Calculated properties

At the SevenNet-l3i5 (machine-learned potential) level, ordered Hf₂CTe₀.₅Se₀.₅ (space group #187) shows a lowest optical phonon at the zone centre (negative if imaginary) of 43.39 cm⁻¹.
According to B3PW91, thiourea phase I (CH₄N₂S) has a theoretical smallest direct gap of 4.982 eV.
In experiments on unstrained CoGeMn2 (F-43m), the saturation moment per atom is 0.7475 μB (polycrystal, 5 K, SQUID). According to DFT-LDA, Hg2CuTi-type CoGeMn₂ ((001) plane strained biaxially by -2.25%) has a net moment of 0.75 μB per atom.
Measurements on C7H7BrN2S (P-1) at ambient pressure find a volume of 11.90 Å³/atom (100 K, diffraction). According to optPBE-vdW, C₇H₇BrN₂S (space group #2) (at p = 3 GPa) has a volume of 10.3 Å³ per atom.
At the r2SCAN meta-GGA level, Cs₂GeMg (space group #63) shows a density of 3.517 g/cm³, a mean distance to the nearest neighbour of 3.279 Å, a lattice constant a of 11.82 Å, a lattice constant b of 8.622 Å, a lattice constant c of 6.720 Å and a mean distance from the Ge site to its 2 nearest neighbours of 2.602 Å.
According to DFT-LDA, Ga₂Ti₃ (space group #127) has an elastic constant C33 of 143.5 GPa, an elastic constant C44 of 114.4 GPa, a Poisson's ratio (Hill average) of 0.297, a longitudinal speed of sound in a polycrystal of 6.089 km/s, a transverse speed of sound in a polycrystal of 3.274 km/s and an elastic Debye temperature of 437.2 K.
At the PET-MAD-S 1.6 (machine-learned potential) level, CaInLaLi (space group #131) shows an energy relative to the F-43m order of 14.93 meV/atom.
According to HSE06+D3, SbSe₂ (space group #12) ((001) plane strained biaxially by +2%) has a lattice constant a of 16.53 Å, a lattice constant b of 4.128 Å, a lattice constant c of 12.25 Å, a density of 5.535 g/cm³, a mean distance to the nearest neighbour of 2.507 Å and a shortest distance from Se to its first shell of neighbours of 2.359 Å.